DFT results

Calculations on hexagonal La7Pd3 (P6_3mc) with r2SCAN yield a mean atomic volume of 30.8 A^3/atom.

Calculations on cubic NiV2 (Fm-3m) with PBE yield a mean atomic volume of 14.6 A^3/atom.

With MACE-MPA-0 (machine-learned potential), we obtain for trigonal CSi7 (P3m1) a mean atomic volume of 18.0 A^3/atom.

Calculations on tetragonal InAuO (P-42m) (at 4 GPa) with PBEsol yield a mean atomic volume of 18.7 A^3/atom.

Calculations on orthorhombic Ta3Hf4VSi8 (Pmm2) with r²SCAN+D3(BJ) yield a mean atomic volume of 16.2 A^3/atom.

With WC, we obtain for tetragonal HZO (P-4m2) a mean atomic volume of 11.0 A^3/atom.

With MACE-MPA-0 (machine-learned potential), we obtain for AuAlTi2O6 (Pmm2) (at 5 GPa) a mean atomic volume of 11.6 A^3/atom.

Calculations on orthorhombic Pb2ZrRuO6 (Amm2) with SevenNet-l3i5 (machine-learned potential) yield a mean atomic volume of 14.1 A^3/atom.

With PET-OMAD-S (machine-learned potential), we obtain for hexagonal WMoN2 (P-6m2) (P-6m2-type order, 6% pairs of dissimilar atoms) a mean atomic volume of 9.9 A^3/atom.

Calculations on rhombohedral Cd3Zn2S3Se2 (R3m) (-1.5% [1-100] uniaxial strain) with Stillinger-Weber (force field) yield a mean atomic volume of 23.8 A^3/atom.

Calculations on monoclinic Mn2CrSO7 (P2_1) with PBE+U yield a mean atomic volume of 14.5 A^3/atom.

Calculations on rutile TiO2 (P42/mnm) (+1% uniaxial strain along [001]) with MACE-MPA-0 (machine-learned potential) yield a mean atomic volume of 10.7 A^3/atom. Experimentally, unstrained TiO2 (P42/mnm) has a volume of 10.39 Å³/atom (300 K, diffraction).

With LDA, we obtain for HfSiO4 (F-43m) a mean atomic volume of 22.8 A^3/atom. In the lab, HfSiO4 (I41/amd) shows a volume of 10.73 Å³/atom (diffraction).

Calculations on tetragonal TaNbS8 (P422) with TPSS yield a mean atomic volume of 18.9 A^3/atom.

With PBEsol, we obtain for Fe2GeS2Se (Pc) (-2.4% uniaxial strain along [001]) a mean atomic volume of 13.9 A^3/atom.

With PBEsol, we obtain for GeSi3O8 (P2/m) (+1% biaxial strain in the (001) plane) a mean atomic volume of 8.3 A^3/atom.

With PBEsol, we obtain for rhombohedral germanium selenide a mean atomic volume of 21.7 A^3/atom. Experiment gives GeSe (Pnma) a volume of 22.91 Å³/atom (diffraction).

Calculations on tetragonal RuFe2Ni (P4/mmm) with MACE-MPA-0 (machine-learned potential) yield a mean atomic volume of 12.3 A^3/atom.

With PBEsol, we obtain for cubic NiAg3 (Pm-3m) a mean atomic volume of 15.1 A^3/atom.

Calculations on HgCu2 (P-3m1) with PBEsol yield a mean atomic volume of 14.5 A^3/atom.

Calculations on Li2IrWO6 (R-3) with PET-OMat-S (machine-learned potential) yield a mean atomic volume of 10.4 A^3/atom.

Calculations on trigonal Hg3Zn3STe5 (P3m1) with MACE-MPA-0+D3(BJ) (machine-learned potential) yield a mean atomic volume of 30.3 A^3/atom.

With r2SCAN, we obtain for monoclinic aluminum tantalate (Cm) (Cm-type order, 50% pairs of dissimilar atoms) a mean atomic volume of 12.7 A^3/atom. Measurements on AlTaO4 (C2/m) find a volume of 11.73 Å³/atom (diffraction).

With PBEsol, we obtain for monoclinic TiWN (Cm) a mean atomic volume of 11.9 A^3/atom.